Formula; Space group; Case; Functional; Remark; Result; experiment
ZnCdSe2; Pmn2_1; -; DFT (r2SCAN); -; calculated band gap Eg 1.47 eV; ZnCdSe2 (alloy, F-43m): band gap = 2.1 eV (experimental value quoted from Adachi's 2009 compilation)
Ta2Pd3; I4/mmm; (110) surface, 6.0 Å film; r2SCAN+SOC; doubtful: it includes the strain energy of another functional's geometry; surface energy per unit area 2.26 J m-2; -
TiNbVIr; F-43m; (110) surface, 13.1 Å film; HSE12s; -; DOS near EF (about ±0.2 eV) 0.643 states/eV per atom; -
InAl4Sb5; I-4m2; -; PET-MAD-S 1.6 (machine-learned potential); -; enthalpy of formation -0.25 eV per atom; -